We ran Boltzmann equation in PET-MAD, on a structure that the potential relaxed and DFT didn't on the sodium copper oxide Na4Cu2O3 (space group Cmcm, #63) (temperature: 300) and found that its off-diagonal fraction κOD/κL at 300 K (phonon Boltzmann transport, MLFF) is 9.99 %, its Γ_4ph/Γ_total of heat-carrying modes (300 K, BTE, ML potential) is 8.9 %, its MFP below which phonons contribute 50% of κ_lat at 300 K (ML potential, BTE) is 18.8 nm, its lattice thermal conductivity κa at 300 K (Boltzmann transport, ML potential) is 3.58 W/(m·K), its lattice thermal conductivity along the b axis at 300 K from the Boltzmann transport equation with a machine-learning potential is 4.24 W/(m·K) and its lattice contribution to the c-axis thermal conductivity at 300 K from Boltzmann transport theory with a machine learning potential (MLP) is 3.27 W/(m·K).
We ran Boltzmann equation in PET-MAD, on a structure that the potential relaxed and DFT didn't on Ba3W2O9 (space group R-3c) (temperature: 300) and found that its off-diagonal fraction κOD/κL at 300 K (phonon Boltzmann transport, MLFF) is 19.41 %, its Γ_4ph/Γ_total of heat-carrying modes (300 K, BTE, ML potential) is 5.9 %, its MFP below which phonons contribute 50% of κ_lat at 300 K (ML potential, BTE) is 8.3 nm, its lattice thermal conductivity κa at 300 K (Boltzmann transport, ML potential) is 1.46 W/(m·K), its lattice thermal conductivity along the b axis at 300 K from the Boltzmann transport equation with a machine-learning potential is 1.46 W/(m·K) and its lattice contribution to the c-axis thermal conductivity at 300 K from Boltzmann transport theory with a machine learning potential (MLP) is 1.82 W/(m·K).
We ran Boltzmann equation in PET-MAD, on a structure that the potential relaxed and DFT didn't on the indium gallium arsenide InGa4As5 (space group I-4, #82) (temperature: 300) and found that its off-diagonal fraction κOD/κL at 300 K (phonon Boltzmann transport, MLFF) is 0.84 %, its Γ_4ph/Γ_total of heat-carrying modes (300 K, BTE, ML potential) is 9.8 %, its MFP below which phonons contribute 50% of κ_lat at 300 K (ML potential, BTE) is 262.8 nm, its lattice thermal conductivity κa at 300 K (Boltzmann transport, ML potential) is 19.35 W/(m·K), its lattice thermal conductivity along the b axis at 300 K from the Boltzmann transport equation with a machine-learning potential is 19.35 W/(m·K) and its lattice contribution to the c-axis thermal conductivity at 300 K from Boltzmann transport theory with a machine learning potential (MLP) is 19.06 W/(m·K).
We ran Boltzmann equation in PET-MAD, on a structure that the potential relaxed and DFT didn't on the beryllium tungsten nitride Be3WN4 (space group P-43m, #215) (temperature: 300) and found that its off-diagonal fraction κOD/κL at 300 K (phonon Boltzmann transport, MLFF) is 0.72 %, its Γ_4ph/Γ_total of heat-carrying modes (300 K, BTE, ML potential) is 3.7 %, its MFP below which phonons contribute 50% of κ_lat at 300 K (ML potential, BTE) is 154.1 nm, its lattice thermal conductivity κa at 300 K (Boltzmann transport, ML potential) is 57.94 W/(m·K), its lattice thermal conductivity along the b axis at 300 K from the Boltzmann transport equation with a machine-learning potential is 57.94 W/(m·K) and its lattice contribution to the c-axis thermal conductivity at 300 K from Boltzmann transport theory with a machine learning potential (MLP) is 57.94 W/(m·K).
We ran Boltzmann equation in PET-MAD, on a structure that the potential relaxed and DFT didn't on Cu2La4Ag2Tl2Te9 (space group C2/m, #12) (temperature: 300) and found that its off-diagonal fraction κOD/κL at 300 K (phonon Boltzmann transport, MLFF) is 45.61 %, its Γ_4ph/Γ_total of heat-carrying modes (300 K, BTE, ML potential) is 18.5 %, its MFP below which phonons contribute 50% of κ_lat at 300 K (ML potential, BTE) is 2.0 nm, its lattice thermal conductivity κa at 300 K (Boltzmann transport, ML potential) is 0.22 W/(m·K), its lattice thermal conductivity along the b axis at 300 K from the Boltzmann transport equation with a machine-learning potential is 0.41 W/(m·K) and its lattice contribution to the c-axis thermal conductivity at 300 K from Boltzmann transport theory with a machine learning potential (MLP) is 0.29 W/(m·K).
When LaSeS (space group P21/c) (temperature: 300) is calculated with Boltzmann equation in PET-MAD, on a structure that the potential relaxed and DFT didn't, the off-diagonal fraction κOD/κL at 300 K (phonon Boltzmann transport, MLFF) is 6.08 %, the Γ_4ph/Γ_total of heat-carrying modes (300 K, BTE, ML potential) is 5.3 %, the MFP below which phonons contribute 50% of κ_lat at 300 K (ML potential, BTE) is 17.1 nm, the lattice thermal conductivity κa at 300 K (Boltzmann transport, ML potential) is 2.18 W/(m·K), the lattice thermal conductivity along the b axis at 300 K from the Boltzmann transport equation with a machine-learning potential is 2.50 W/(m·K) and the lattice contribution to the c-axis thermal conductivity at 300 K from Boltzmann transport theory with a machine learning potential (MLP) is 2.29 W/(m·K).
When the platinum titanium oxide Pt2TiO6 (space group P42/mnm, #136) (temperature: 300) is calculated with Boltzmann equation in PET-MAD, on a structure that the potential relaxed and DFT didn't, the off-diagonal fraction κOD/κL at 300 K (phonon Boltzmann transport, MLFF) is 1.34 %, the Γ_4ph/Γ_total of heat-carrying modes (300 K, BTE, ML potential) is 3.2 %, the MFP below which phonons contribute 50% of κ_lat at 300 K (ML potential, BTE) is 87.9 nm, the lattice thermal conductivity κa at 300 K (Boltzmann transport, ML potential) is 27.87 W/(m·K), the lattice thermal conductivity along the b axis at 300 K from the Boltzmann transport equation with a machine-learning potential is 27.87 W/(m·K) and the lattice contribution to the c-axis thermal conductivity at 300 K from Boltzmann transport theory with a machine learning potential (MLP) is 34.08 W/(m·K).
We ran Boltzmann equation in PET-MAD, on a structure that the potential relaxed and DFT didn't on InCdCuCs2S4 (space group Cc, #9) (temperature: 300) and found that its off-diagonal fraction κOD/κL at 300 K (phonon Boltzmann transport, MLFF) is 24.13 %, its Γ_4ph/Γ_total of heat-carrying modes (300 K, BTE, ML potential) is 13.9 %, its MFP below which phonons contribute 50% of κ_lat at 300 K (ML potential, BTE) is 14.0 nm, its lattice thermal conductivity κa at 300 K (Boltzmann transport, ML potential) is 0.50 W/(m·K), its lattice thermal conductivity along the b axis at 300 K from the Boltzmann transport equation with a machine-learning potential is 0.60 W/(m·K) and its lattice contribution to the c-axis thermal conductivity at 300 K from Boltzmann transport theory with a machine learning potential (MLP) is 0.60 W/(m·K).
We ran Boltzmann equation in PET-MAD, on a structure that the potential relaxed and DFT didn't on Si5C2N4 (space group Cmc21, #36) (temperature: 300, grain: 20) and found that its off-diagonal fraction κOD/κL at 300 K (phonon Boltzmann transport, MLFF) is 0.19 %, its Γ_4ph/Γ_total of heat-carrying modes (300 K, BTE, ML potential) is 1.5 %, its MFP below which phonons contribute 50% of κ_lat at 300 K (ML potential, BTE) is 323.5 nm, its lattice thermal conductivity κa at 300 K (Boltzmann transport, ML potential) is 254.68 W/(m·K), its lattice thermal conductivity along the b axis at 300 K from the Boltzmann transport equation with a machine-learning potential is 148.07 W/(m·K) and its lattice contribution to the c-axis thermal conductivity at 300 K from Boltzmann transport theory with a machine learning potential (MLP) is 88.20 W/(m·K).
When Th4N4S3 (space group Amm2) (temperature: 300) is calculated with Boltzmann equation in PET-MAD, on a structure that the potential relaxed and DFT didn't, the off-diagonal fraction κOD/κL at 300 K (phonon Boltzmann transport, MLFF) is 3.65 %, the Γ_4ph/Γ_total of heat-carrying modes (300 K, BTE, ML potential) is 7.0 %, the MFP below which phonons contribute 50% of κ_lat at 300 K (ML potential, BTE) is 23.0 nm, the lattice thermal conductivity κa at 300 K (Boltzmann transport, ML potential) is 8.18 W/(m·K), the lattice thermal conductivity along the b axis at 300 K from the Boltzmann transport equation with a machine-learning potential is 10.44 W/(m·K) and the lattice contribution to the c-axis thermal conductivity at 300 K from Boltzmann transport theory with a machine learning potential (MLP) is 3.00 W/(m·K).
When CaAs2O6 (space group P-31m, #162) (temperature: 300) is calculated with Boltzmann equation in PET-MAD, on a structure that the potential relaxed and DFT didn't, the off-diagonal fraction κOD/κL at 300 K (phonon Boltzmann transport, MLFF) is 2.00 %, the Γ_4ph/Γ_total of heat-carrying modes (300 K, BTE, ML potential) is 3.0 %, the MFP below which phonons contribute 50% of κ_lat at 300 K (ML potential, BTE) is 38.7 nm, the lattice thermal conductivity κa at 300 K (Boltzmann transport, ML potential) is 22.49 W/(m·K), the lattice thermal conductivity along the b axis at 300 K from the Boltzmann transport equation with a machine-learning potential is 22.49 W/(m·K) and the lattice contribution to the c-axis thermal conductivity at 300 K from Boltzmann transport theory with a machine learning potential (MLP) is 7.94 W/(m·K).
When tungstic oxide (space group P63, #173) (temperature: 300) is calculated with Boltzmann equation in PET-MAD, on a structure that the potential relaxed and DFT didn't, the off-diagonal fraction κOD/κL at 300 K (phonon Boltzmann transport, MLFF) is 15.17 %, the Γ_4ph/Γ_total of heat-carrying modes (300 K, BTE, ML potential) is 7.7 %, the MFP below which phonons contribute 50% of κ_lat at 300 K (ML potential, BTE) is 7.4 nm, the lattice thermal conductivity κa at 300 K (Boltzmann transport, ML potential) is 3.09 W/(m·K), the lattice thermal conductivity along the b axis at 300 K from the Boltzmann transport equation with a machine-learning potential is 3.09 W/(m·K) and the lattice contribution to the c-axis thermal conductivity at 300 K from Boltzmann transport theory with a machine learning potential (MLP) is 7.51 W/(m·K).
When the magnesium phosphide MgP2 (space group I4122, #98) (temperature: 300) is calculated with Boltzmann equation in PET-MAD, on a structure that the potential relaxed and DFT didn't, the off-diagonal fraction κOD/κL at 300 K (phonon Boltzmann transport, MLFF) is 1.02 %, the Γ_4ph/Γ_total of heat-carrying modes (300 K, BTE, ML potential) is 7.7 %, the MFP below which phonons contribute 50% of κ_lat at 300 K (ML potential, BTE) is 53.8 nm, the lattice thermal conductivity κa at 300 K (Boltzmann transport, ML potential) is 8.58 W/(m·K), the lattice thermal conductivity along the b axis at 300 K from the Boltzmann transport equation with a machine-learning potential is 8.58 W/(m·K) and the lattice contribution to the c-axis thermal conductivity at 300 K from Boltzmann transport theory with a machine learning potential (MLP) is 15.04 W/(m·K).
We ran Boltzmann equation in PET-MAD, on a structure that the potential relaxed and DFT didn't on zinc gallate (space group Fd-3m, #227) (temperature: 300) and found that its off-diagonal fraction κOD/κL at 300 K (phonon Boltzmann transport, MLFF) is 3.50 %, its Γ_4ph/Γ_total of heat-carrying modes (300 K, BTE, ML potential) is 3.3 %, its MFP below which phonons contribute 50% of κ_lat at 300 K (ML potential, BTE) is 117.7 nm, its lattice thermal conductivity κa at 300 K (Boltzmann transport, ML potential) is 21.06 W/(m·K), its lattice thermal conductivity along the b axis at 300 K from the Boltzmann transport equation with a machine-learning potential is 21.06 W/(m·K) and its lattice contribution to the c-axis thermal conductivity at 300 K from Boltzmann transport theory with a machine learning potential (MLP) is 21.06 W/(m·K). As measured, it has a thermal conductivity of 19.46 W/(m K) (polycrystal, 295 K) and a thermal conductivity of 22.1 W/(m K) (single crystal, 295 K, laser flash diffusivity).
We ran Boltzmann equation in PET-MAD, on a structure that the potential relaxed and DFT didn't on Hf2N2S (space group P-3m1, #164) (temperature: 300) and found that its off-diagonal fraction κOD/κL at 300 K (phonon Boltzmann transport, MLFF) is 0.79 %, its Γ_4ph/Γ_total of heat-carrying modes (300 K, BTE, ML potential) is 3.9 %, its MFP below which phonons contribute 50% of κ_lat at 300 K (ML potential, BTE) is 30.0 nm, its lattice thermal conductivity κa at 300 K (Boltzmann transport, ML potential) is 14.06 W/(m·K), its lattice thermal conductivity along the b axis at 300 K from the Boltzmann transport equation with a machine-learning potential is 14.06 W/(m·K) and its lattice contribution to the c-axis thermal conductivity at 300 K from Boltzmann transport theory with a machine learning potential (MLP) is 8.02 W/(m·K).
When Pt2GeP2Se (space group Pc, #7) (temperature: 300) is calculated with Boltzmann equation in PET-MAD, on a structure that the potential relaxed and DFT didn't, the off-diagonal fraction κOD/κL at 300 K (phonon Boltzmann transport, MLFF) is 0.26 %, the Γ_4ph/Γ_total of heat-carrying modes (300 K, BTE, ML potential) is 2.9 %, the MFP below which phonons contribute 50% of κ_lat at 300 K (ML potential, BTE) is 171.1 nm, the lattice thermal conductivity κa at 300 K (Boltzmann transport, ML potential) is 23.90 W/(m·K), the lattice thermal conductivity along the b axis at 300 K from the Boltzmann transport equation with a machine-learning potential is 24.11 W/(m·K) and the lattice contribution to the c-axis thermal conductivity at 300 K from Boltzmann transport theory with a machine learning potential (MLP) is 26.52 W/(m·K).
When nickel tellurite (space group Pnma, #62) (temperature: 300) is calculated with Boltzmann equation in PET-OMat, on a structure that the potential relaxed and DFT didn't, the off-diagonal fraction κOD/κL at 300 K (phonon Boltzmann transport, MLFF) is 10.60 %, the Γ_4ph/Γ_total of heat-carrying modes (300 K, BTE, ML potential) is 4.9 %, the MFP below which phonons contribute 50% of κ_lat at 300 K (ML potential, BTE) is 18.8 nm, the lattice thermal conductivity κa at 300 K (Boltzmann transport, ML potential) is 3.14 W/(m·K), the lattice thermal conductivity along the b axis at 300 K from the Boltzmann transport equation with a machine-learning potential is 3.70 W/(m·K) and the lattice contribution to the c-axis thermal conductivity at 300 K from Boltzmann transport theory with a machine learning potential (MLP) is 3.56 W/(m·K).
We ran Boltzmann equation in PET-MAD, on a structure that the potential relaxed and DFT didn't on magnesium ditelluride (space group Pbca, #61) (temperature: 300) and found that its off-diagonal fraction κOD/κL at 300 K (phonon Boltzmann transport, MLFF) is 4.00 %, its Γ_4ph/Γ_total of heat-carrying modes (300 K, BTE, ML potential) is 14.0 %, its MFP below which phonons contribute 50% of κ_lat at 300 K (ML potential, BTE) is 30.8 nm, its lattice thermal conductivity κa at 300 K (Boltzmann transport, ML potential) is 3.11 W/(m·K), its lattice thermal conductivity along the b axis at 300 K from the Boltzmann transport equation with a machine-learning potential is 3.00 W/(m·K) and its lattice contribution to the c-axis thermal conductivity at 300 K from Boltzmann transport theory with a machine learning potential (MLP) is 2.74 W/(m·K).
When the copper beryllium titanium selenide Cu2BeTiSe4 (space group I-4, #82) (temperature: 300) is calculated with Boltzmann equation in PET-MAD, on a structure that the potential relaxed and DFT didn't, the off-diagonal fraction κOD/κL at 300 K (phonon Boltzmann transport, MLFF) is 2.71 %, the Γ_4ph/Γ_total of heat-carrying modes (300 K, BTE, ML potential) is 18.8 %, the MFP below which phonons contribute 50% of κ_lat at 300 K (ML potential, BTE) is 74.9 nm, the lattice thermal conductivity κa at 300 K (Boltzmann transport, ML potential) is 3.11 W/(m·K), the lattice thermal conductivity along the b axis at 300 K from the Boltzmann transport equation with a machine-learning potential is 3.11 W/(m·K) and the lattice contribution to the c-axis thermal conductivity at 300 K from Boltzmann transport theory with a machine learning potential (MLP) is 3.39 W/(m·K).
When the barium copper oxide BaCu6O4 (space group Pban, #50) (temperature: 300) is calculated with Boltzmann equation in PET-MAD, on a structure that the potential relaxed and DFT didn't, the off-diagonal fraction κOD/κL at 300 K (phonon Boltzmann transport, MLFF) is 23.66 %, the Γ_4ph/Γ_total of heat-carrying modes (300 K, BTE, ML potential) is 15.6 %, the MFP below which phonons contribute 50% of κ_lat at 300 K (ML potential, BTE) is 5.4 nm, the lattice thermal conductivity κa at 300 K (Boltzmann transport, ML potential) is 1.44 W/(m·K), the lattice thermal conductivity along the b axis at 300 K from the Boltzmann transport equation with a machine-learning potential is 1.22 W/(m·K) and the lattice contribution to the c-axis thermal conductivity at 300 K from Boltzmann transport theory with a machine learning potential (MLP) is 0.69 W/(m·K).
When the lithium aluminum tin oxide LiAlSn3O8 (space group P63mc, #186) (temperature: 300) is calculated with Boltzmann equation in PET-MAD, on a structure that the potential relaxed and DFT didn't, the off-diagonal fraction κOD/κL at 300 K (phonon Boltzmann transport, MLFF) is 4.01 %, the Γ_4ph/Γ_total of heat-carrying modes (300 K, BTE, ML potential) is 3.2 %, the MFP below which phonons contribute 50% of κ_lat at 300 K (ML potential, BTE) is 52.9 nm, the lattice thermal conductivity κa at 300 K (Boltzmann transport, ML potential) is 9.52 W/(m·K), the lattice thermal conductivity along the b axis at 300 K from the Boltzmann transport equation with a machine-learning potential is 9.52 W/(m·K) and the lattice contribution to the c-axis thermal conductivity at 300 K from Boltzmann transport theory with a machine learning potential (MLP) is 6.66 W/(m·K).
We ran Boltzmann equation in PET-MAD, on a structure that the potential relaxed and DFT didn't on RbInHf2N4 (space group R-3m) (temperature: 300) and found that its off-diagonal fraction κOD/κL at 300 K (phonon Boltzmann transport, MLFF) is 2.46 %, its Γ_4ph/Γ_total of heat-carrying modes (300 K, BTE, ML potential) is 9.1 %, its MFP below which phonons contribute 50% of κ_lat at 300 K (ML potential, BTE) is 22.1 nm, its lattice thermal conductivity κa at 300 K (Boltzmann transport, ML potential) is 12.74 W/(m·K), its lattice thermal conductivity along the b axis at 300 K from the Boltzmann transport equation with a machine-learning potential is 12.74 W/(m·K) and its lattice contribution to the c-axis thermal conductivity at 300 K from Boltzmann transport theory with a machine learning potential (MLP) is 4.24 W/(m·K).
We ran Boltzmann equation in PET-MAD, on a structure that the potential relaxed and DFT didn't on the Li-Sc-Pt-Sn compound LiScPtSn (space group F-43m, #216) (temperature: 300, grain: 50) and found that its off-diagonal fraction κOD/κL at 300 K (phonon Boltzmann transport, MLFF) is 5.14 %, its Γ_4ph/Γ_total of heat-carrying modes (300 K, BTE, ML potential) is 7.4 %, its MFP below which phonons contribute 50% of κ_lat at 300 K (ML potential, BTE) is 40.0 nm, its lattice thermal conductivity κa at 300 K (Boltzmann transport, ML potential) is 3.56 W/(m·K), its lattice thermal conductivity along the b axis at 300 K from the Boltzmann transport equation with a machine-learning potential is 3.56 W/(m·K) and its lattice contribution to the c-axis thermal conductivity at 300 K from Boltzmann transport theory with a machine learning potential (MLP) is 3.56 W/(m·K).
When SnAl2GaKP4 (space group P3m1, #156) (temperature: 300) is calculated with Boltzmann equation in PET-MAD, on a structure that the potential relaxed and DFT didn't, the off-diagonal fraction κOD/κL at 300 K (phonon Boltzmann transport, MLFF) is 0.82 %, the Γ_4ph/Γ_total of heat-carrying modes (300 K, BTE, ML potential) is 12.0 %, the MFP below which phonons contribute 50% of κ_lat at 300 K (ML potential, BTE) is 35.9 nm, the lattice thermal conductivity κa at 300 K (Boltzmann transport, ML potential) is 14.69 W/(m·K), the lattice thermal conductivity along the b axis at 300 K from the Boltzmann transport equation with a machine-learning potential is 14.69 W/(m·K) and the lattice contribution to the c-axis thermal conductivity at 300 K from Boltzmann transport theory with a machine learning potential (MLP) is 2.67 W/(m·K).